First-principles data

r2SCAN+D3(BJ) predicts that C5H5BO4 in P2_1/c ((001)-plane biaxial strain: +1.2%) has an average volume per atom of 9.7 Å^3/atom. In experiments on unstrained C5H5BO4 (P21/c), the volume is 9.85 Å³/atom (100 K, diffraction).
PET-OMat-S (machine-learned potential) gives RhIrFe6Ti8 in I4/mmm an average volume per atom of 13.5 Å^3/atom.
HSE06+D3 predicts that C10H4Cl2N2S in P-1 has an average volume per atom of 13.2 Å^3/atom. In the lab, C10H4Cl2N2S (P-1) shows a volume of 13.25 Å³/atom (299 K, diffraction).
r²SCAN gives Pt4Ge in P-1 an average volume per atom of 15.4 Å^3/atom.
MACE-MPA-0 (machine-learned potential) gives PdCo2SiO4 in Fmm2 ((001)-plane biaxial strain: +1.5%) an average volume per atom of 12.4 Å^3/atom.
r²SCAN gives Al5Co2Ta in I4/mmm (at p = 6 GPa) an average volume per atom of 13.0 Å^3/atom.
r²SCAN predicts that Zn2Na2AsP in P-4m2 has an average volume per atom of 19.6 Å^3/atom.
PBEsol gives Zn2Sn3SeTe4 in R3m an average volume per atom of 26.5 Å^3/atom.